First-principles data

compound & symmetry & method & ΔHf [eV per atom] & lab value \\
\hline
trigonal titanium beryllium phosphide (TiBeP2) & P3m1 & r2SCAN meta-GGA & -0.68 & - \\
cubic pyrochlore Nb2Ca2O7 & - & r2SCAN meta-GGA & -3.16 & Nb2Ca2O7 (P21): formation enthalpy -3346 kJ/mol (298.15 K) \\
half-Heusler PdMgSb & - & DFT (PBEsol) & -0.63 & - \\
tetragonal Tl5Se2Cl & P4/ncc & r²SCAN+rVV10 & -0.63 & Tl5Se2Cl (phase not stated): formation enthalpy -421.6 kJ/mol (298 K, EMF) \\